At the GGA-PBE level, ReO3-type WO3 (uniaxial strain ε = -1% along [110]) shows a volume of 14.0 Å³/atom. Experiment gives unstrained WO3 (P21/c) a volume of 13.22 Å³/atom (diffraction).